## monoclinic RbB₂F₇ in C2/c
hybrid DFT (HSE06) results
theoretical band gap E_g: 10.50 eV

## PtAu2Al6 in Immm, pH: 7
a Pourbaix diagram (r2SCAN, with tabulated energies of ions and oxides) results
ΔG_pbx (pH 7, 1.23 V): 4.94 eV atom⁻¹
atomic fraction lost to dissolution or gas evolution at pH 7 and 1.23 V (excluding O and H): 0.0 %
Pilling–Bedworth ratio for the O-containing solids formed at pH 7 and 1.23 V: 2.0